Calculated properties

PBEsol run on Ir3Mg2Sb (P-3m1, no. 164) (remark: without LO-TO splitting) finished: highest optical phonon frequency at Γ = 329 cm-1
r²SCAN run on BrI2Sc (P2_1/m, no. 11) (remark: doubtful) finished: average electron effective mass = 1.12 m0
HSE06 run on Cl2I2InNaRb2 (P2/m, no. 10) finished: volumetric mass density = 3.308 g/cm^3, mean nearest-neighbour distance = 3.280 Å, a-axis length = 8.498 Å, unit-cell parameter b = 4.678 Å, lattice constant c = 8.583 Å, β (conventional cell) = 111.3 degrees
LAK run on bcc Mo, +3% uniaxial strain along [001] finished: calculated energy gap = 0.00 eV; vs experimental value: unstrained Mo (Im-3m): band gap 0 eV (a metal, no gap)
SevenNet-l3i5 (machine-learned potential) run on Y2In2S (R-3m) finished: heat of formation = -0.92 eV atom⁻¹
HSE06 run on Hf2WTiSi4 (Pmm2), on the lattice of Nb2WTiSi4 finished: density of states within about 0.2 eV of the Fermi energy = 0.467 states/eV per atom
r2SCAN+D4 run on BrCd2ClF4Rb2 (I4mm, no. 107) finished: static k value = 5.0
HSE06+D3(BJ) run on tetradymite (Bi2STe2) finished: calculated energy gap = 0.45 eV; vs experimental value: band gap 0.22 eV (polycrystal, from the Seebeck coefficient against temperature)
revM06 run on kesterite Cu2GeTe4Zn (remark: doubtful) finished: calculated minimum direct band gap = 2.454 eV
BEEF-vdW run on CdNaS2Tl (C2/m, no. 12) finished: heat of formation = -0.75 eV atom⁻¹
MS0 run on BaLiMg2 (P4/mmm, no. 123) finished: V/N = 32.8 Å^3/atom
N12-SX run on ordered MoIn0.5Ga0.5O3 (Pm, no. 6) finished: net magnetic moment μ = 0.40 μB per atom